Computed values

With an optimally tuned hybrid (PBE-based, with a spin-orbit correction), we obtain for TaHfYO6 (C2/c) a computed energy difference ΔE_g between the smallest direct and fundamental band gaps using the optimally tuned (OT) hybrid of 0.00 eV.
Calculations on MgZrO3 (magnesium zirconium trioxide) (R-3) with HSE06 yield a computed electronic band gap of 6.2 eV.
Calculations on PtZrSi (F-43m) (temperature: 300) with r2SCAN yield a max. principal κ_L (300 K, BTE, r2SCAN) of 15.17 W/(m K), a lowest directional κ_L at 300 K (r2SCAN, phonon BTE) of 15.17 W/(m K), a max-to-min anisotropy ratio of the phonon thermal conductivity at 300 K from r²SCAN BTE calculations of 1.00, an isotopically pure average lattice thermal conductivity at 300 K (r2SCAN, BTE) of 15.52 W/(m K), a mean fractional phonon linewidth at T = 300 K from r²SCAN Boltzmann transport calculations of 0.7 % and a relative coherence contribution to the lattice thermal conductivity at 300 K (BTE, r2SCAN) of 1 %.
Calculations on Ni2B (dinickel boride) (I4/mcm) with r2SCAN, for the best-conducting or the mean polarisation yield a lowest plasmon energy (best-conducting or mean polarization) of 9.81 eV.
With r2SCAN, we obtain for Au2GeS3 (Cmc2_1) a crystal density of 6.51 g/cm^3, a formation energy with respect to competing phases of 53 meV/atom and a cohesion energy of 3.47 eV atom⁻¹.
With r2SCAN, we obtain for Mg2SrSb2 (P-3m1) a crystal density of 4.15 g/cm^3, a formation energy with respect to competing phases of -119 meV/atom and a cohesion energy of 3.00 eV atom⁻¹. Experimentally, it has a density of 4.2 g/cm³ (Al2CaSi2 type, X-ray density).
With r2SCAN+rVV10, we obtain for PtSi2P2 (P2_1) an average volume per atom of 17 Å³/atom.
With r2SCAN, we obtain for Zn4MgCaAs4 (P-3m1) a conduction-band density of states effective mass of 1.12 m₀, a lightest principal electron mass of 0.23 m₀, a heaviest principal electron mass of 0.62 m₀, a splitting between the lowest and next conduction bands at the conduction band minimum of 1.02 eV, a hole DOS mass of 0.96 m₀ and a lowest hole effective mass in any crystal direction of 0.50 m₀.
Calculations on ZnIn2Se4 (I-4) with evGW0 yield a computed electronic band gap of 2.3 eV. In the lab, it shows a band gap of 1.82 eV (defect chalcopyrite, photoelectric).
With r2SCAN, we obtain for CaAlSi3 (P3m1) (wavelength: 200, thickness: 10) a minimum principal-axis plasma energy ħω_p,min of 2.09 eV, a ratio of the two largest principal plasma energies (smaller/larger) of 1, a reflectance at 200 nm of 65 %, a plasmonic figure of merit −ε′/ε″ at 200 nm of 1.28, a perceptual lightness L* of 73 and an a* (+ red, − green) of 2.
With r2SCAN+rVV10, we obtain for V4WRu3 (Im-3m) a highest magnetic moment on any atom of 0.42 μB, a magnetization of 0.14 T, a magnitude of the spin polarisation P at the Fermi energy of 60 % and an energy change from FM to the most stable non-FM ordering of 3 meV per magnetic atom.
Calculations on BiTeI (bismuth tellurium iodide) (Pnma) with r2SCAN+rVV10 yield an enthalpy of formation of -0.4 eV atom⁻¹. When BiTeI (P3m1) is measured, the formation enthalpy is -82.58 kJ/mol (298 K, EMF data of Aliev and Babanly 2008).
Calculations on BiCuS2 (R-3m) with HSE06 yield an average volume per atom of 20 Å³/atom. Measurements on BiCuS2 (Pnma) find a volume of 21.85 Å³/atom (diffraction).
With r2SCAN, we obtain for LiBiSe2 (P3m1) a crystal density of 5.84 g/cm^3, a formation energy with respect to competing phases of 8 meV/atom and a cohesion energy of 3.04 eV atom⁻¹.
With r2SCAN, we obtain for NiLuSi3 (Cmmm) a Fermi speed of 7.34 10⁵ m/s.
With r2SCAN, we obtain for PaIO6 (R-3) a computed lowest direct bandgap of 3.06 eV.